La2Mo3O12 [C2/c] by DFT-HSE06 -> volume per atom 15.3 A^3/atom; vs experiment: volume = 15.21 Å³/atom (diffraction)
potassium palladium sulfide K<sub>2</sub>PdS<sub>2</sub> [Immm, #71], anion: S by r2SCAN+rVV10 -> reaction energy for hydrolysis to H<sub>2</sub>S 0.24 eV per H₂O
Gd3AlO6 [Cmc21] by DFT-r2SCAN -> min ω<sub>opt</sub>(Γ) 73 cm-1
gallium oxide GaO [Imm2, #44] by DFT-HSE06 -> calculated E<sub>g</sub> (direct) 2.83 eV, calculated E<sub>g</sub> (with SOC) 2.81 eV